Calculated properties

Rb2Zn3(SeO3)4 [P2_1/c] | HSEsol | a 14.029 angstrom | b-axis length 7.025 angstrom | unit-cell parameter c 14.867 angstrom | lattice angle β 94.99 deg
L12 ScRh3 | RPBE | V/N 15.5 Å³/atom [expt.: volume 14.83 Å³/atom (diffraction)]